Compound, Symmetry, System, Theory, Remark, Result, measured
B2 W0.5Mo0.5, -, -, MACE-MPA-0 (machine-learned potential), -, shear modulus (Hill average) 138.8 GPa; Young's modulus (Hill average) 366.9 GPa; energy relative to the Cmme structure 1.53 meV/atom; Poisson's ratio (Hill average) 0.322; longitudinal speed of sound in a polycrystal 6.003 km/s; transverse speed of sound in a polycrystal 3.076 km/s, -
CdHgAsCl, R3m, -, PET-MAD-S 1.6 (machine-learned potential), -, energy of formation -0.37 eV per atom, -
FeMn2Pt3, "Cmmm, #65", -, LAK, -, density of states within about 0.2 eV of the Fermi level 0.488 states/eV per atom; spin polarisation near the Fermi level -33.54 %; largest spin moment on one atom 3.856 μB, -
ordered Hf0.25Ti0.75O2, "Amm2, #38", using the HfZr3O8 cell parameters, GGA-PBEsol, -, calculated smallest direct gap 2.156 eV, -
Mg2PI, R3m, -, PBE+D3(BJ), -, mean electron mass 0.19 electron masses, -
CMgSeZr, "P3m1, #156", -, GW (G0W0@LDA), -, calculated band gap 1.40 eV, -
GeHfO7Sc2, "Cm, #8", (001) in-plane biaxial strain of -1%, r2SCAN meta-GGA, -, "hole mass (harmonic mean over directions) 3.314 m_e; energy relative to the unstrained cell 2.179 meV/atom; mean in-plane stress, positive in tension -2.369 GPa", -
LiBiO3, R-3c, -, revPBE, -, volume 13.3 Å³ per atom, -
ZrTiSi2, Pmmm, -, GGA-PBEsol, "doubtful: the k-mesh, or the interpolation on it, may be too coarse", density of states within about 0.2 eV of the Fermi level 0.509 states/eV per atom; mean Fermi velocity 4.670 10⁵ m/s, -
Ni4SiGe3, Pm, "+3% biaxial strain in the (100) plane, other dimensions held", GGA-PBEsol, doubtful, energy relative to the unstrained cell 22.45 meV/atom, -
S2Zr, "Fm-3m, #225", -, RPBE, -, calculated band gap 0.00 eV, "S2Zr (1T octahedral layered, P-3m1): band gap 1.68 eV"
GaIn2N4Y, "I4/mmm, #139", -, MACE-MPA-0 (machine-learned potential), -, shear modulus (Hill average) 85.03 GPa; Young's modulus (Hill average) 216.6 GPa; elastic constant C11 226.3 GPa; elastic constant C12 95.09 GPa; elastic constant C13 126.1 GPa; elastic constant C33 327.0 GPa, -
Co6Ga2Mn3Si, "P-3m1, #164", -, MACE-MPA-0 (machine-learned potential), -, energy of formation -0.32 eV per atom, -
TiSe2, -, sheet, GGA-PBEsol, -, work function 5.34 eV, -
A15 GaV3, -, (001) in-plane biaxial strain of -1%, GGA-PBE, doubtful, net moment 0.00 μB per atom, -
HfSiO4, I41/amd, -, GGA-PBEsol, -, calculated band gap 5.38 eV, HfSiO4 (amorphous): band gap 6.0 eV
C2MoSi, "P3m1, #156", -, PET-MAD-S 1.6 (machine-learned potential), without LO-TO splitting, top optical phonon 809 cm⁻¹, -
Ge3HfO8, "Cmmm, #65", (001) in-plane biaxial strain of -2.4%, HSE06@PBE, -, calculated smallest direct gap 4.031 eV, -
B2 IK, -, -, r2SCAN meta-GGA, -, volume 39.5 Å³ per atom, IK (Fm-3m): volume 43.78 Å³/atom (diffraction)
Cl8NbSb, "C2/m, #12", 1 GPa, PBE+D3(BJ), -, lattice constant a 10.79 Å; lattice constant b 5.059 Å; lattice constant c 10.42 Å; density 3.287 g/cm³; mean distance to the nearest neighbour 2.409 Å; shortest distance from Nb to its first shell of neighbours 2.289 Å, -
alpha-Ti, P63/mmc, -, EAM (force field), without LO-TO splitting, top optical phonon 288 cm⁻¹, -
ordered In0.25Ga0.75Te, "P3m1, #156", -, SevenNet-l3i5+D3(BJ) (machine-learned potential), -, volume 31.0 Å³ per atom, -
CsV3F10, Pmma, -, PBE+U, -, net moment 0.00 μB per atom, -
W3Ag, P2/m, "-3% uniaxial strain along [010], other dimensions held", r2SCAN meta-GGA, -, density of states within about 0.2 eV of the Fermi level 0.611 states/eV per atom, -
Na2TaNbO6, R3, -, SevenNet-l3i5 (machine-learned potential), -, elastic constant C44 41.58 GPa, -
S2Se2VZr, "P-3m1, #164", -, PBE+D3(BJ), -, net moment 0.18 μB per atom, -
CoMgO2, "R3m, #160", -, PET-OMat-S (machine-learned potential), not the ground state, shear modulus (Hill average) 42.73 GPa; Young's modulus (Hill average) 114.3 GPa; elastic constant C11 195.0 GPa; elastic constant C12 88.55 GPa; elastic constant C13 71.09 GPa; elastic constant C33 206.9 GPa, -
rhombohedral FeLaO3, "R-3c, #167", FM state, WC, -, density of states within about 0.2 eV of the Fermi level 0.577 states/eV per atom; spin polarisation near the Fermi level -53.12 %; largest spin moment on one atom 2.849 μB, FeLaO3 (Pnma): ordered moment 4.6 μB (for Fe)
ordered Sn0.375Ge0.625, "Pm, #6", (001) in-plane biaxial strain of -0.5%, GFN1-xTB (tight binding), -, volume 26.8 Å³ per atom, -
Cu3Ni2, "C2/m, #12", "-4.5% equibiaxial strain in (001), other strain components zero", DFT-LDA, "doubtful: the average over energy may be far from the value at the Fermi level itself, and can even change the other way", density of states within about 0.2 eV of the Fermi level 0.660 states/eV per atom, -
AlAs3GaIn, "P3m1, #156", -, SevenNet-0 (machine-learned potential), -, shear modulus (Hill average) 22.05 GPa; Young's modulus (Hill average) 58.07 GPa; elastic constant C11 86.32 GPa; elastic constant C12 38.23 GPa; elastic constant C13 33.01 GPa; elastic constant C33 94.62 GPa, -
AlCHfTa, "P-3m1, #164", "P-3m1 ordered phase, 17% dissimilar pairs", r2SCAN meta-GGA, -, density 10.82 g/cm³; mean distance to the nearest neighbour 2.375 Å; lattice constant a 3.156 Å; lattice constant c 28.36 Å, -